DFT results

Formula; Space group; measured; Functional; Average volume per atom [Å^3/atom]
gadolinium nitride; Fm-3m; volume 15.62 Å³/atom (diffraction); r²SCAN+rVV10; 15
hexagonal La2O3; P-3m1; La2O3 (Ia-3): volume 18.62 Å³/atom (diffraction); r2SCAN meta-GGA; 16